{"compound": "CdHfF6", "space_group": "Fm-3m", "method": "r2SCAN", "average volume per atom [Å^3/atom]": 18.8}
{"compound": "CsNbBr3", "space_group": "P-6m2", "method": "r²SCAN+rVV10", "average volume per atom [Å^3/atom]": 31.3}
{"compound": "BaMnAs2", "space_group": "Pmm2", "method": "r2SCAN", "average volume per atom [Å^3/atom]": 25.9}
{"compound": "KAg2LaTe4", "space_group": "Cc", "method": "r²SCAN+rVV10", "average volume per atom [Å^3/atom]": 29.5}
{"compound": "LaYH4Cl2", "space_group": "R3m", "method": "r²SCAN+rVV10", "average volume per atom [Å^3/atom]": 15.8}
{"compound": "Ca5As2Te", "space_group": "I4/mcm", "method": "PBE", "average volume per atom [Å^3/atom]": 28.8}
{"compound": "K7CaYFe", "space_group": "R-3m", "method": "r2SCAN", "average volume per atom [Å^3/atom]": 57.2}
{"compound": "hexagonal LiCdBO3", "method": "r2SCAN", "average volume per atom [Å^3/atom]": 10.8, "lab value": "volume = 10.83 Å³/atom (diffraction)"}
{"compound": "rocksalt MnN", "space_group": "Fm-3m", "method": "r²SCAN+rVV10", "average volume per atom [Å^3/atom]": 9.1}
{"compound": "LaSeI", "space_group": "Pmmn", "method": "PBE", "average volume per atom [Å^3/atom]": 46.5}
{"compound": "RbLuMg3Se5", "space_group": "R3m", "method": "r²SCAN+rVV10", "average volume per atom [Å^3/atom]": 27.3}
{"compound": "Cs3SbS2F4", "space_group": "P-1", "method": "r²SCAN+rVV10", "average volume per atom [Å^3/atom]": 26.7}
{"compound": "VRe2B", "space_group": "Cmcm", "method": "r2SCAN", "average volume per atom [Å^3/atom]": 12.0}
{"compound": "Mn3F8", "space_group": "C2/m", "method": "r²SCAN+U", "average volume per atom [Å^3/atom]": 13.4}
{"compound": "SrCaCuH6", "space_group": "P6_3mc", "method": "PBEsol", "average volume per atom [Å^3/atom]": 10.1}
{"compound": "LiLaSb", "space_group": "F-43m", "method": "r2SCAN", "average volume per atom [Å^3/atom]": 25.9}
{"compound": "CeTe2", "space_group": "P4/nmm", "method": "PBE", "average volume per atom [Å^3/atom]": 31.2}
{"compound": "NaCuMn2O6", "space_group": "P6_3/mcm", "method": "r2SCAN", "average volume per atom [Å^3/atom]": 12.0}
{"compound": "IrSbTe", "space_group": "P2_13", "method": "r²SCAN+rVV10", "average volume per atom [Å^3/atom]": 22.1}
{"compound": "SrNi3Pd2Sb3", "space_group": "Cmcm", "method": "r2SCAN", "average volume per atom [Å^3/atom]": 19.2}
{"compound": "YPt3B", "space_group": "P4mm", "method": "r2SCAN", "average volume per atom [Å^3/atom]": 15.8}
{"compound": "MoIr2", "space_group": "Immm", "method": "r2SCAN", "average volume per atom [Å^3/atom]": 14.6}
{"compound": "La2NiRuO6", "space_group": "R-3", "method": "r²SCAN+U", "average volume per atom [Å^3/atom]": 12.2, "lab value": "La2NiRuO6 (P21/c): volume = 12.25 Å³/atom (diffraction)"}
{"compound": "ThGe2O6", "space_group": "C2/m", "method": "r2SCAN", "average volume per atom [Å^3/atom]": 12.4}